First-principles data

B11 TiAu
functional: TPSS
calculated band gap: 0.0 eV

Ge3Si5 (space group No. 115), +2.4% biaxial strain parallel to (110)
functional: GFN1-xTB (tight binding)
ΔE vs. the undeformed cell: 9.346 meV per atom
mean biaxial stress (tension positive): 2.634 GPa

ScPdP (space group No. 216)
functional: vdW-DF-cx
E_form: -1.1 eV per atom

SrHfF6 (space group No. 225)
functional: B3LYP
calculated band gap: 9.5 eV

SrMgAl2Ge2 (space group No. 164)
functional: DFT-PBEsol
c-axis resistivity–mean free path product: 40.23 10⁻¹⁶ Ω m²

Na2Ga2S3Se (space group No. 156), pressurized to 3 GPa
functional: r²SCAN+D3(BJ)
average DOS within approximately ±0.2 eV of the Fermi level: 0.470 states/eV per atom

HgN2 (space group C2/m)
functional: LMBJ
calculated band gap: 1.3 eV

Ti2CoAl3 (space group No. 166)
functional: MS-PBEl
average volume per atom: 15 Å3/atom

K2LiScI2Br4 (space group I4/m)
functional: DFT-PBEsol
C33: 35.59 GPa
C44: 9.52 GPa
ω_max(Γ) of the simulation cell: 257.9 cm⁻¹
formation energy referenced to the I4/m phases of K2LiScBr6 and K2LiScI6: -0.802 meV per atom
Poisson's ratio (Voigt–Reuss–Hill average): 0.275
longitudinal wave velocity of the polycrystalline aggregate: 2.991 km s⁻¹

MgScCoNi3 (space group No. 160)
functional: vdW-DF2
average DOS within approximately ±0.4 eV of the Fermi level: 1.000 states/eV per atom
degree of spin polarisation around EF: -39.42 %
maximum site-projected spin moment: 0.965 Bohr magnetons

CuNbO3 (space group No. 12), +3% biaxial strain parallel to (100)
functional: DFT (r2SCAN)
remark: without LO-TO splitting
ω_max(Γ): 886 cm⁻¹

Pb2Sn2Te3Se (space group No. 8)
functional: r²SCANh
calculated band gap: 0.8 eV

Mg4ZnTe5 (space group No. 160)
functional: DFT (r2SCAN)
remark: without LO-TO splitting
ω_max(Γ): 287 cm⁻¹

CdMn4Se4Te (space group No. 8), lattice fixed to that of CdZn4Se4Te
functional: hybrid DFT (HSE06)
net magnetization: 2.0 μB/atom

Sc2HfInC (space group No. 123), uniaxially strained by +0.5% along [110]
functional: MACE-MPA-0 (machine-learned potential)
ΔE vs. the undeformed cell: 0.287 meV per atom
uniaxial stress σ (positive in tension): 0.984 GPa

YPdCdGe2 (space group No. 119)
functional: hybrid DFT (HSE06)
calculated band gap: 0.0 eV

Sr2ZnNAs (space group P21/m), on the lattice of Ba2ZnNAs
functional: DFT (r2SCAN)
avg. NN distance rNN: 2.338 Å
mean first-shell distance at the Sr site: 2.744 Å

InGaP2 (space group No. 156)
functional: DD-r²SCANH
calculated band gap: 1.5 eV
measured: InGaP2 (phase not stated): band gap = 1.8 eV

Zr5Si (space group No. 65)
functional: DFT-PBEsol
average DOS within approximately ±0.2 eV of the Fermi level: 1.338 states/eV per atom
Drude ħω_p (rms average over x, y and z): 3.153 eV
direction-averaged resistivity scaling figure of merit (ρ0λ): 12.20 10⁻¹⁶ Ω m²

Hf2IrSi2 (space group No. 71)
functional: DFT-PBEsol
average DOS within approximately ±0.2 eV of the Fermi level: 0.530 states/eV per atom
arithmetic mean of the Voigt and Reuss shear moduli: 108.6 GPa
isotropic Young's modulus in the Voigt–Reuss–Hill (VRH) scheme: 275.2 GPa
Poisson's ratio (Voigt–Reuss–Hill average): 0.267
longitudinal wave velocity of the polycrystalline aggregate: 5.218 km s⁻¹
polycrystalline shear wave velocity: 2.943 km s⁻¹

Ta2C (space group No. 162)
functional: rSCAN
average volume per atom: 14 Å3/atom
measured: Ta2C (P-3m1): volume = 13.77 Å³/atom (293 K, diffraction)

TaW (space group No. 67)
functional: PET-OMAD-S (machine-learned potential)
remark: without LO-TO splitting
ω_max(Γ): 194 cm⁻¹

Ti4ZnAlN2 (space group No. 187)
functional: PET-OMat-S (machine-learned potential)
average volume per atom: 13 Å3/atom

Cd6ZrO8 (space group Fm-3m)
functional: MACE-MPA-0 (machine-learned potential)
remark: without LO-TO splitting
ω_max(Γ): 553 cm⁻¹